crystal & space group & system & theory & atomic volume [Å³/atom] & experimental value \\
\hline
rhombohedral ordered Zr6Al0.5Ga0.5O & R-3 & +1.5% biaxial strain in the (0001) plane & r²SCAN & 20.1 & - \\
C10H8Cl2F2N2Pt & P-1 & at 0.5 GPa & r2SCAN+D3(BJ) & 11.1 & C10H8Cl2F2N2Pt (P-1) at ambient pressure: volume 11.95 Å³/atom (150 K, diffraction) \\